{"formula": "Sn₃SSe₅", "sg": "#146", "case": "+3.6% [11̄00]/[112̄0] shear strain", "xc": "evGW0@r2SCAN", "computed energy gap [eV]": 1.4, "expt.": "unstrained Sn3SSe5 (alloy, P-3m1): optical gap 1.41 eV (300 K, piezoreflectance)"}